r2SCAN+U run on Li2BaNpF8 (space group C2) finished: volume = 14 Å3/atom
r²SCAN run on GaZn₃Ca₂ (space group Fmmm) finished: absorption cross section per particle volume (C_abs/V) for a small sphere immersed in water, 400 to 700 nm = 38 μm²/μm³, absorption cross section per particle volume (C_abs/V) for a small sphere immersed in water, 700 to 1350 nm = 3.3 μm²/μm³
r²SCAN run on CrMn2Fe5 (space group I4/mmm) finished: saturation magnetization = 1.91 T, spin polarization of the density of states at the Fermi level = -49 %
r2SCAN+rVV10 run on SnBi₃Ag₃Se₈ (space group R3̄m), 119Sn Mössbauer spectrum finished: δ(Sn) relative to CaSnO₃ or SnO₂ = 1.46 mm/s, Sn quadrupole splitting = 0.09 mm/s, electric field gradient V_zz at Sn = -1.03 ×10²¹ V/m², asymmetry parameter of the electric field gradient at Sn = 0.00
r²SCAN run on Mg2Rh2In3 (space group C2/m) finished: shortest Rh–In bond length = 2.64 Å, shortest Mg–Rh bond length = 2.80 Å
r²SCAN run on ErYO₄H₂ (space group Pm) finished: electric field gradient V_zz at Y = -1.86 ×10²¹ V/m², asymmetry parameter of the electric field gradient at Y = 0.31
r2SCAN+rVV10 run on Pb₂Se₄H₂ (space group P1) finished: formation energy per atom = -0.3 eV per atom
r2SCAN+U run on CoHPO₄·H₂O (space group R3̄) finished: number of electrons in occupied 2p states per O atom = 5.1, band center ε_2p − E_VBM of occupied O states = -4.03 eV
GW (G₀W₀@r2SCAN) run on zircon VScO₄ finished: calculated band gap = 4.7 eV [measured: optical gap = 3.49 eV (77 K, lowest band of the luminescence excitation spectrum)]
r2SCAN with spin–orbit coupling run on K2Ti2O5 (space group C2/m) finished: hole-band spin splitting = 0.00 meV, linear spin-splitting coefficient for holes = 0.00 eV Å, conduction-band spin splitting = 0.00 meV, CB spin-splitting coefficient α = 0.00 eV Å
r2SCAN+rVV10 run on TlCsI₂ (space group P4/mmm) finished: formation energy per atom = -1.2 eV per atom
r²SCAN run on Pd₄B (space group C2/c) finished: lightness (L*) = 81, a* value = 0.00, colour coordinate b* = 7, CIELAB chroma C* = 7